Simulation summary

TaLi<sub>2</sub>SbO<sub>6</sub> in R3, #146, Hf<sub>Ta</sub> defect, 1 in 4 / DFT-r2SCAN / total spin moment m<sub>s</sub> of the cell: 0.999 μB / highest spin magnetic moment among all atomic sites: 0.095 μB
C40 chromium disilicide in P6<sub>2</sub>22, #180 / DFT-PBE / average volume per atom: 11.9 Å³ per atom [lab value: volume = 12.02 Å³/atom (diffraction)]
ordered Si<sub>0.5</sub>Sn<sub>0.5</sub> in P1, #1, neutral H<sub>i</sub> defect, 32-atom cell / DFT (LDA) / largest displacement magnitude among host-lattice atoms: 0.523 Å
In5P3As2 in R3m, (11-20) surface, 8.4 Å film / DFT-PBEsol / E<sub>vac</sub> − E<sub>CBM</sub>: 4.01 eV
Co<sub>6</sub>MoTa in P-6m2, #187, neutral Va<sub>Co</sub> defect (site 2 of 2), 24-atom cell / DFT-PBEsol / DOS within ~0.4 eV of E<sub>F</sub>: 1.001 states/eV per atom
CuCs<sub>3</sub>S in P6<sub>3</sub>/mmc, #194 / SevenNet-l3i5 (machine-learned potential) / formation energy per atom: -0.23 eV per atom
Ti<sub>2</sub>FeS<sub>4</sub> in C2/m, #12, (001)-oriented surface, 10.0 Å film / DFT-PBE (remark: doubtful) / DOS within ~0.2 eV of E<sub>F</sub>: 0.580 states/eV per atom
LiAg3Cl4 in Pm-3m / DFT-PBE (remark: doubtful: it includes the strain energy of another functional's geometry) / ΔH<sub>mix</sub> relative to LiCl (Fm-3m) and AgCl (Fm-3m): 17.32 meV per atom